Task: estimate the vdW-DF2 result for perovskite YFeO3.
Answer: E_f -2.8 eV per atom

Task: estimate the LAK result for zinc blende CdSe (F-43m).
Answer: modulus of elasticity in shear (isotropic) 14.9 GPa, Young's modulus (isotropic average) 40.7 GPa, Poisson's ratio of a randomly oriented polycrystal 0.362, single-crystal elastic constant C11 61.2 GPa, single-crystal elastic constant C12 43.1 GPa and single-crystal elastic constant C13 43.1 GPa
When CdSe (F-43m) is measured, the Young's modulus is 53 GPa (film, on GaSb (211)B substrate, nanoindentation). When CdSe (P63mc) is measured, the shear modulus is 15 GPa (polycrystal, 298 K) and the Poisson's ratio is 0.37.

Q: What does DFT (PBE) give for KH3Se2O6 (Pbcn)?
A: The lattice parameter a is 16.555 Å, the b lattice parameter is 6.568 Å and the unit cell dimension c is 6.575 Å.

Q: What does RPBE give for Eu3S4 (I-43d)?
A: The magnetization M is 2.7 μB per atom.

Q: What does PBE0 give for IrS2 (Pnma)?
A: The calculated lowest direct bandgap is 2.18 eV.
Experimentally, it has an optical gap of 0.9 eV (300 K, direct).

Task: estimate the SCAN result for zhangpeishanite (BaClF).
Answer: bulk elastic modulus 50 GPa
Experimentally, it has a bulk modulus of 45 GPa (powder, high-pressure X-ray diffraction).

Task: estimate the optB88-vdW result for CrAs (Pnma).
Answer: modulus of elasticity in shear (isotropic) 66.5 GPa, Young's modulus (isotropic average) 158 GPa, Poisson's ratio of a randomly oriented polycrystal 0.189, single-crystal elastic constant C11 151 GPa, single-crystal elastic constant C12 56.1 GPa and single-crystal elastic constant C13 58.1 GPa

Q: What does CAM-B3LYP give for Mg3Al2Si3O12 garnet (based on the r2SCAN crystal structure)?
A: The calculated E_g is 10.5 eV.
As measured, Mg3Al2Si3O12 (Ia-3d) has a band gap of 8.7 eV (pyrope, 300 K, normal-incidence specular reflectance).

Task: estimate the PBE+U result for calcite-type FeBO3 (remark: without LO-TO splitting).
Answer: maximum zone-center phonon frequency (no LO-TO splitting) 1184 cm-1

Task: estimate the PBE+D3 result for Ca3Cr2Si3O12 (Ia-3d) (remark: in its own antiferromagnetic order).
Answer: magnetization M 0.0 μB per atom

Task: estimate the B3LYP result for α-InCl (P213) (remark: it relaxed far from the starting structure).
Answer: calculated lowest direct bandgap 3.68 eV

Task: estimate the vdW-DF2 result for B11 TiAg.
Answer: E_f -0.1 eV per atom
When TiAg (P4/nmm) is measured, the formation enthalpy is -3.199 kJ/mol, or -0.01658 eV/atom (powder, direct synthesis calorimetry).

Task: estimate the PBE+D3 result for Na2CdGe2Se6 (Cc).
Answer: lattice parameter a 7.489 Å, b lattice parameter 13.216 Å, unit cell dimension c 12.059 Å and lattice parameter β 98.42 deg

Q: What does DFT (PBE) give for PbFCl-type BiOBr (remark: it relaxed far from the starting structure; the highest of several in any direction)?
A: The Γ-point LO phonon wavenumber is 493 cm-1.

Q: What does optB86b-vdW give for Mg3Cd (P63/mmc)?
A: The V/N is 21 Å3/atom.

Q: What does PBE0 give for PdH (Fm-3m)?
A: The V/N is 9 Å3/atom.
In experiments on PdH (Fm-3m), the volume is 8.12 Å³/atom (diffraction).

Q: What does r2SCAN meta-GGA give for orthorhombic As2O5?
A: The crystal cohesive energy is 4.01 eV per atom.
Experiment gives it a cohesive energy of 4.0329 eV per atom (0 K).

Task: estimate the r2SCAN+D4 result for CeNiC2 (Amm2).
Answer: single-crystal elastic constant C33 256 GPa, single-crystal elastic constant C44 119 GPa and single-crystal elastic constant C66 76.1 GPa

Task: estimate the r2SCAN+D3 result for rock salt LiCl (remark: without LO-TO splitting).
Answer: maximum zone-center phonon frequency (no LO-TO splitting) 213 cm-1
Measurements on LiCl (Fm-3m) find a highest zone-centre phonon of 201 cm⁻¹ (film, far-infrared transmission).

Task: estimate the DFT-LDA result for NaBH4 (P42/nmc) (remark: in the model cell's axes, which needn't be the real crystal's).
Answer: single-crystal elastic constant C11 53.5 GPa, single-crystal elastic constant C12 12.0 GPa, single-crystal elastic constant C13 13.7 GPa, single-crystal elastic constant C33 57.6 GPa, single-crystal elastic constant C44 10.4 GPa and single-crystal elastic constant C66 12.4 GPa

Q: What does DFT (PBE) give for Mn3Al2Si3O12 (Ia-3d)?
A: The bulk elastic modulus is 157 GPa.
As measured, it has a bulk modulus of 171.8 GPa (spessartine, powder, static compression XRD).

Task: estimate the HSE06 hybrid DFT result for β-FeSi2.
Answer: E_f -0.1 eV per atom
Measurements on it find a formation enthalpy of -18.6 kcal/mol (298 K).

Q: What does r2SCAN0 give for Tl2CdSnSe4 (I-42m)?
A: The V/N is 29 Å3/atom.

Task: estimate the G0W0 and the Bethe-Salpeter equation, for the lowest exciton, which may be dark or indirect result for SrBi2Nb2O9 (Cmc2_1) (based on the r2SCAN crystal structure).
Answer: calculated optical gap 3.67 eV
Experimentally, it has a band gap of 3.43 eV (powder, UV-visible absorption edge).

Task: estimate the HSE06 hybrid DFT result for orthorhombic GeS2 (Fdd2) (remark: it relaxed far from the starting structure).
Answer: lattice parameter a 10.998 Å, b lattice parameter 22.782 Å and unit cell dimension c 8.288 Å
Experimentally, it has a = 11.66, b = 22.34, c = 6.86 Å (diffraction, on the paper's own axes).

Task: estimate the HSE06 hybrid DFT result for MnSO4 (Cmcm).
Answer: lattice parameter a 5.279 Å, b lattice parameter 8.133 Å and unit cell dimension c 6.887 Å
When it is measured, a = 5.267, b = 8.046, c = 6.848 Å (diffraction, on the paper's own axes).

Task: estimate the DFT-LDA result for TlCl (Pm-3m).
Answer: Γ-point TO mode frequency 64.0 cm-1
Measurements on it find a zone-centre TO phonon of 63.71 cm⁻¹.

Task: estimate the r2SCAN+D3 result for MgAl2O4 spinel (Fd-3m).
Answer: single-crystal elastic constant C33 287 GPa, single-crystal elastic constant C44 156 GPa and single-crystal elastic constant C66 156 GPa
In the lab, MgAl2O4 (Fd-3m) shows a C44 of 154.8 GPa (cubic, single crystal, 298 K).

Task: estimate the r2SCAN meta-GGA result for La5Si3 (I4/mcm).
Answer: spin magnetic moment μ_S on the lanthanum atom 0.35 Bohr magnetons

Q: What does r2SCAN with independent particles and r2SCAN's gap, at 589 nm give for X2 phase Y2SiO5 (based on the r2SCAN crystal structure)?
A: The refractive index n is 1.86 and the birefringence Δn is 0.0288.
Measurements on Y2SiO5 (C2/c) find a refractive index of 1.8 (monoclinic C, single crystal).

Task: estimate the r2SCAN0 result for monoclinic HfO2.
Answer: lattice parameter a 5.100 Å, b lattice parameter 5.162 Å, unit cell dimension c 5.273 Å and lattice parameter β 99.40 deg
Measurements on it find a = 5.116, b = 5.172, c = 5.295 Å (on the paper's own axes).

Task: estimate the DFT (PBEsol) result for pyrite-type OsSe2.
Answer: lattice parameter a 5.936 Å
Measurements on OsSe2 (Pa-3) find a = 5.93 Å (C2 (pyrite type)).